Simulation summary

tetragonal TiGe2O4 (P42/mbc) was studied in r2SCAN, where its bulk modulus equals 83 GPa.
Within r2SCAN+U, Cu2Ti3O7 (P-1) is found to have a bulk modulus of 106 GPa.
BaCa2Ru2O7 (Cmc21) was studied in r2SCAN, where its bulk modulus equals 161 GPa.
Within r2SCAN, monoclinic GaCuRbSb2O8 (Pm) is found to have a bulk modulus of 114 GPa.
Within r2SCAN+U, tetragonal Cu2PbO4 (P4/mnc) is found to have a bulk modulus of 73 GPa.
Within r2SCAN+U, RuO4 (C2/c) is found to have a bulk modulus of 10 GPa.
Within r2SCAN, cubic GeB3O6 (Pa-3) is found to have a bulk modulus of 8 GPa.
trigonal Ti3Te2S4 (P-3m1) was studied in r2SCAN+rVV10, where its bulk modulus equals 38 GPa.
Within PBEsol, hexagonal Hf12Pb5B6Bi4 (P-62m) is found to have a bulk modulus of 76 GPa.
Within r2SCAN, hexagonal Be4Zr2H3 (P6/mmm) is found to have a bulk modulus of 138 GPa.
monoclinic FeLiO2 (C2/m) was studied in r2SCAN, where its bulk modulus equals 127 GPa. When FeLiO2 (disordered rock salt, Fm-3m) is measured, the bulk modulus is 152.8 GPa (300 K, synchrotron powder XRD).
Ta2IrAl3 (P63/mmc) was studied in r2SCAN, where its bulk modulus equals 202 GPa.